Within r²SCAN+U, CsMnO2 (C2/c) is found to have a largest atom-resolved magnetic moment of 3.18 μB, a μ0M of 0.00 T and an E(lowest non-FM order) − E(FM) of -39 meV per magnetic atom.
lithium calcium germanate (I-42m) was studied in r²SCAN+rVV10, where its calculated density equals 3.71 g cm⁻³, its energy above the lowest-energy combination of other phases equals -23 meV/atom and its cohesive energy equals 5.11 eV per atom.
RbFe2OCl5 (P-1) was studied in r²SCAN+U, where its calculated density equals 2.48 g cm⁻³ and its energy above the lowest-energy combination of other phases equals 34 meV/atom.
L12 titanium trialuminide (Pm-3m) was studied in PBE, where its heat of formation equals -0.37 eV per atom. Measurements on TiAl3 (I4/mmm) find a formation enthalpy of -35 kcal/mol, or -0.379 eV/atom (298 K).
ZrVF6 (Fm-3m) was studied in PBE, where its largest atom-resolved magnetic moment equals 2.15 μB, its μ0M equals 0.00 T and its E(lowest non-FM order) − E(FM) equals -12 meV per magnetic atom.
Within r2SCAN, EuPS3 (P2_1/c) is found to have a total magnetic moment per atom of 1.40 μB/atom.
Within PBE, HfFe6Ge6 (P6/mmm) is found to have a heat of formation of -0.24 eV per atom.
Within r²SCAN+U, AgNiF4 (P21/c) is found to have a total magnetic moment per atom of 0.00 μB/atom.
Within r2SCAN, NaLaGe (P-62m) is found to have an incompressibility of 47 GPa.
Within r²SCAN+U, manganese(III) oxyhydroxide (Pmn2_1) is found to have a computed Eg^dir of 1.77 eV.
MnF4 (P-1) was studied in r²SCAN+U, where its mean atomic volume equals 12.0 Å3/atom.
CaMgRh2In2 (P21/m) (no spin) was studied in r2SCAN, where its incompressibility equals 85 GPa.
LiBaPb2MgF9 (Cm) was studied in HSE06, where its mean atomic volume equals 14.3 Å3/atom.
Within r2SCAN, BaAlH2 (R-3m) is found to have a calculated density of 3.49 g cm⁻³, an energy above the lowest-energy combination of other phases of 14 meV/atom and a cohesive energy of 3.07 eV per atom.
TiCo6Ge6 (P6/mmm) was studied in r2SCAN, where its total magnetic moment per atom equals 0.07 μB/atom.
KNaS (Pnma) was studied in GW (G0W0@r²SCAN), where its computed electronic band gap equals 4.68 eV.
PNH2F2 (P2_1/m) was studied in r²SCAN+D4, where its computed electronic band gap equals 5.30 eV.
Within r²SCAN+U+rVV10, ZnFeInO4 (P3m1) is found to have a total magnetic moment per atom of 0.00 μB/atom.
KNaPdS2 (Pmmn) was studied in HSE06, where its computed electronic band gap equals 1.96 eV.
Li5Fe3O8 (P2/m) was studied in PBE+U, where its largest atom-resolved magnetic moment equals 3.81 μB, its μ0M equals 0.00 T and its E(lowest non-FM order) − E(FM) equals -35 meV per magnetic atom.
Within HSE06, BaCd2As2 (I4/mmm) is found to have a computed Eg^dir of 0.64 eV and a calculated density of 6.39 g cm⁻³. Experimentally, BaCd2As2 (P-3m1) has a band gap of 0.73 eV (powder, photoluminescence).
Within r2SCAN, Ti2NbB6 (P6/mmm) (no spin) is found to have an incompressibility of 272 GPa.
Within r2SCAN, Ca3O(CN2)2 (P-3m1) is found to have a mean atomic volume of 14.1 Å3/atom.
CsPb2I2Cl3 (C2/c) was studied in PBE, where its mean atomic volume equals 37.0 Å3/atom.